First-principles data

At the revPBE+D3 level, monoclinic Ag2 Ge1 In2 Se6 (space group Cc) shows a mean atomic volume of 25.1 Å³ per atom. Experiment gives it a volume of 25.76 Å³/atom (diffraction). At the LDA level, orthorhombic Cs4 Ge1 P4 Se12 (space group Pca21) shows a mean atomic volume of 29.1 Å³ per atom. Measurements on it find a volume of 32.01 Å³/atom (293 K, diffraction). According to RPBE, olivine-type lithium nickel phosphate has a mean atomic volume of 10.5 Å³ per atom. Experimentally, it has a volume of 9.81 Å³/atom (diffraction). According to LDA, Bi3O4Cl (space group C2/c) has a mean atomic volume of 16.6 Å³ per atom. In experiments on it, the volume is 18.66 Å³/atom (293 K, diffraction).